Compound, Space group, Case, Method, Remark, Result, measured
cubic Cs2MoTlF6, No. 225, "(110) surface plane, 13.5 Å thick layer", r2SCAN, -, largest spin moment on one atom 1.690 μB, -
rocksalt barium monosulfide, No. 225, "N_S center, 6.25% N doping", PBE, doubtful, largest spin moment on one atom 0.846 μB, -
tetragonal H4Pb2CuO4BrCl, No. 99, -, PBEsol, -, largest spin moment on one atom 0.609 μB; energy of mixing from H4Pb2CuO4Cl2 and H4Pb2CuO4Br2 in the P4mm structure 5.005 meV/atom, -
InS, -, "P substituting for S in a sheet, 12.5% P", PBEsol, -, largest spin moment on one atom 0.174 μB, -
tetragonal magnesium manganese(III) oxide (MgMn2O4), No. 88, "N_O center, 12.5% N doping", vdW-DF, not the ground state; doubtful: the cell's symmetry or starting geometry may have kept it from a lower structure, largest spin moment on one atom 3.580 μB, -
CrI3, -, sheet, WC, -, largest spin moment on one atom 2.779 μB, -
monoclinic barium metatitanate (BaTiO3), No. 6, "V_Ti[0] center, calculated in a cell of 30 atoms", r2SCAN, -, largest spin moment on one atom 0.484 μB, -
cubic VNiSi, No. 216, "(110) surface plane, 5.7 Å thick layer", AM05, -, largest spin moment on one atom 0.489 μB, -
rhombohedral WMoS4, No. 160, "V_W[0] center, calculated in a cell of 24 atoms", HSE06, -, largest spin moment on one atom 0.000 μB, -
monoclinic Ti2Cl3I3, No. 6, -, optB88-vdW, -, largest spin moment on one atom 0.000 μB, -
tetragonal Ba2HfZrO6, No. 123, "N_O center (next to 2 Hf), sublattice concentration 1/18", PBEsol, -, largest spin moment on one atom 0.466 μB, -
NiWO4, P2/c, "(001) surface, 7.4 Å film", PBEsol, -, largest spin moment on one atom 1.479 μB, -
orthorhombic TiRuO4, No. 65, "(010) surface plane, 13.2 Å thick layer", HSE06, -, largest spin moment on one atom 1.151 μB, -
monoclinic CoC2N2S2, No. 12, -, r²SCANh, -, largest spin moment on one atom 0.866 μB, "ordered moment 3.018 μB (for Co, 1.5 K, powder neutron diffraction)"
monoclinic KLaC4, No. 5, "V_C[0] center (5-fold site), calculated in a cell of 24 atoms", PBEsol, doubtful, largest spin moment on one atom 0.710 μB, -
MnPtSe4, -, isolated sheet, PBE, -, largest spin moment on one atom 3.071 μB, -
filled skutterudite LaFe4Sb12, -, -, PBE, -, largest spin moment on one atom 0.132 μB, -
monoclinic Mg2CdZnS4, No. 6, "P_S center (next to 3 Mg and 1 Zn), sublattice concentration 1/16", PW91, -, largest spin moment on one atom 0.582 μB, -
tetragonal BaSrRuSnO6, No. 82, -, HSE06, -, largest spin moment on one atom 1.209 μB, -
Mn2PAsS6, Cm, -, rev-vdW-DF2, -, largest spin moment on one atom 3.593 μB, -
cubic Ba2ZrTiO6, No. 225, "V_Ba[0] center, calculated in a cell of 30 atoms", r2SCAN, -, largest spin moment on one atom 0.183 μB, -
orthorhombic nickel(II) chromate (NiCrO4), No. 63, -, PBEsol, -, largest spin moment on one atom 1.388 μB, -
rhombohedral manganese monoselenide (MnSe), No. 166, -, PBEsol, -, largest spin moment on one atom 3.979 μB, -
CrPS4, C2/m, "sheet, 2 layers", HSE06, -, largest spin moment on one atom 3.065 μB, -